With GGA-PBE, we obtain for cubic perovskite KMgF3 (#221) a formation energy per atom of -3.27 eV per atom.

Calculations on TlAlGeO4 (P31c) with HSE yield a formation energy per atom of -2.04 eV per atom.

Calculations on CsGdGeS4 (#4) with r2SCAN+rVV10 yield a compression modulus of 27 GPa.

Calculations on PrMn2(AsO4)3 (#15) with r²SCAN (remark: 4f moments left out) yield a maximum local moment m_max of 3.27 μ_B, a magnetization of 0.37 T and an energy change from FM to the most stable non-FM ordering of 2 meV per magnetic atom.

Calculations on LaPt4Sn12 (#204) with r²SCAN yield a mass per unit volume of 9.21 g cm⁻³, a decomposition energy (negative if stable) of 1 meV/atom, an E_coh per atom of 4.32 eV per atom and a density of states at the Fermi level of 0.51 per eV per atom.

Calculations on Tl2Cu2SnS4 (#72) with r²SCAN yield a mass per unit volume of 6.28 g cm⁻³, a decomposition energy (negative if stable) of 33 meV/atom and an E_coh per atom of 3.42 eV per atom.

With r²SCAN, we obtain for KOsO3 (#166) a formation energy per atom of -1.43 eV per atom.

Calculations on beta-SbO2 (no spin) with r²SCAN yield a compression modulus of 103 GPa. In experiments on SbO2 (C2/c), the bulk modulus is 105 GPa (powder, 296 K, synchrotron XRD in a diamond anvil cell).

Calculations on Ba4PrBiSe4 (I4/mmm) with GGA-PBE yield a formation energy per atom of -1.83 eV per atom.

With the Bethe-Salpeter equation (on r2SCAN's bands, from HSE06's gap), we obtain for CsBaCl3 (#62) (gap: HSE06) a first bright exciton energy (based on the HSE06 gap) of 5.47 eV.

Calculations on PtIr3S6 (Pc) with r²SCAN yield a V/N of 16.1 Å³/atom.

Calculations on KNaIn2Po4 (#124) with r2SCAN+rVV10 yield a compression modulus of 22 GPa.

With GGA-PBE, we obtain for Mg(OH)Cl (#186) a formation energy per atom of -1.81 eV per atom. When Mg(OH)Cl (phase not stated) is measured, the formation enthalpy is -191.3 kcal/mol, or -2.074 eV/atom (298 K).

With r2SCAN+U, we obtain for CuCoMnF6 (#1) a formation energy per atom of -2.36 eV per atom.

With r²SCAN, we obtain for CaCeO3 (#62) a modulus of rigidity of 54 GPa and a Young's modulus (Y) of 142 GPa.

Calculations on cubic Laves phase PuMn2 with GGA-PBE yield a formation energy per atom of 0.10 eV per atom.

With r²SCAN, we obtain for FeIr4Al3 (Im-3m) a formation energy per atom of -0.83 eV per atom.

With r²SCAN, we obtain for TiOF2 (#80) a mass per unit volume of 2.27 g cm⁻³, a decomposition energy (negative if stable) of 135 meV/atom and an E_coh per atom of 5.75 eV per atom. In experiments on TiOF2 (cubic, Pm-3m), the density is 3.09 g/cm³ (X-ray diffraction).

Calculations on double perovskite Sr2CuTeO6 with GGA-PBE yield a formation energy per atom of -1.76 eV per atom.

Calculations on BaMnFeOSe2 (#11) with HSE yield a computed band gap of 3.00 eV.

With r²SCAN, we obtain for CuTaS3 (Pnma) a mass per unit volume of 5.31 g cm⁻³, a decomposition energy (negative if stable) of 40 meV/atom and an E_coh per atom of 5.02 eV per atom.

With HSE, we obtain for KNiPS4 (#140) a computed band gap of 2.84 eV.

Calculations on PaCI3 (C2/m) with r2SCAN+rVV10 (remark: the magnetic order is undecided) yield a maximum local moment m_max of 0.75 μ_B, a magnetization of 0.07 T, an absolute value of the spin polarization at EF of 100 % and an energy change from FM to the most stable non-FM ordering of 0.4 meV per magnetic atom.

Calculations on Rb2HfO3 (#63) with r²SCAN yield a V/N of 19.3 Å³/atom.

With GGA-PBE, we obtain for CsSrInTe3 (#63) a mass per unit volume of 4.48 g cm⁻³, a decomposition energy (negative if stable) of 23 meV/atom and an E_coh per atom of 3.04 eV per atom.

With r²SCAN, we obtain for AgBaF4 (Cmc21) a formation energy per atom of -2.74 eV per atom.

Calculations on Cr3TeBr7 (#156) with r²SCAN (remark: the magnetic order is undecided) yield a maximum local moment m_max of 2.97 μ_B, a magnetization of 0.34 T and an energy change from FM to the most stable non-FM ordering of 0.0 meV per magnetic atom.

With GGA-PBE, we obtain for Tl3Ag5Te4 (#6) a V/N of 29.6 Å³/atom.

Calculations on Sr2La3Sb3As (P63/mcm) with r²SCAN yield a formation energy per atom of -1.40 eV per atom.

Calculations on CsScF4 (#123) with r²SCAN yield a mass per unit volume of 3.78 g cm⁻³, a decomposition energy (negative if stable) of 8 meV/atom and an E_coh per atom of 5.26 eV per atom.

With r2SCAN+D3, we obtain for NaOH (#40) a net magnetic moment μ of 0.00 μB per atom.

Calculations on LaPd2P2 (#139) with r²SCAN yield a formation energy per atom of -1.09 eV per atom.